Simulation summary

tetragonal CaPtRuSi2 (I-4m2) by PBEsol → V/N 17 A^3/atom
SrHgIn2Ge (I4mm) by r²SCAN → V/N 27 A^3/atom
Zn3SeTe2 (P3m1) by HSE06 → theoretical E_gap 1.6 eV
monoclinic PbSSnTe (P2/m) by PET-OMat-S (machine-learned potential) → Debye temperature derived from elastic moduli 189.7 K
tetragonal As5GaIn4 (I-4), at the lattice parameters of In4GaP5 by PET-MAD-S 1.6 (machine-learned potential) (remark: without LO-TO splitting) → top zone-centre optical mode 279 1/cm; vs observed: unstrained In0.8Ga0.2As (alloy, F-43m): highest zone-centre phonon 250 cm⁻¹ (far-infrared reflectivity)
L12 CdPt3, biaxial ε_∥ = -0.8%, (001) plane by PET-MAD-S 1.6 (machine-learned potential) → lowest zone-centre optic mode frequency (negative when imaginary) 110.1 1/cm
tetragonal GeSi (P-4m2) by HSE06 → theoretical direct band gap 1.060 eV
Co2Pt2CuAl (P4mm) by PBEsol → elastic modulus C13 184.3 GPa, elastic modulus C33 221.4 GPa, elastic modulus C44 138.9 GPa, max. atomic spin moment m_s 1.922 μB, Poisson's ratio (Hill) 0.313, aggregate compressional wave velocity V_P 4.998 km s⁻¹
MgZn4S5 (R3m) by PBEsol → elastic modulus C13 45.02 GPa, elastic modulus C33 132.9 GPa, elastic modulus C44 23.90 GPa, Poisson's ratio (Hill) 0.324, aggregate compressional wave velocity V_P 5.508 km s⁻¹, S-wave velocity of the polycrystalline material 2.812 km s⁻¹
tetragonal RhScTi (P4/nmm) by BEEF-vdW → formation energy from the elements -0.6 eV atom⁻¹
tetragonal BiScSe (I4/mmm) by SOGGA11 (remark: doubtful: the k-mesh, or the interpolation on it, may be too coarse) → average DOS within approximately ±0.2 eV of the Fermi level 0.127 states/eV per atom
tetragonal GeLi2S4Sn (I-42m) by r²SCAN → effective mass of electrons 0.33 m₀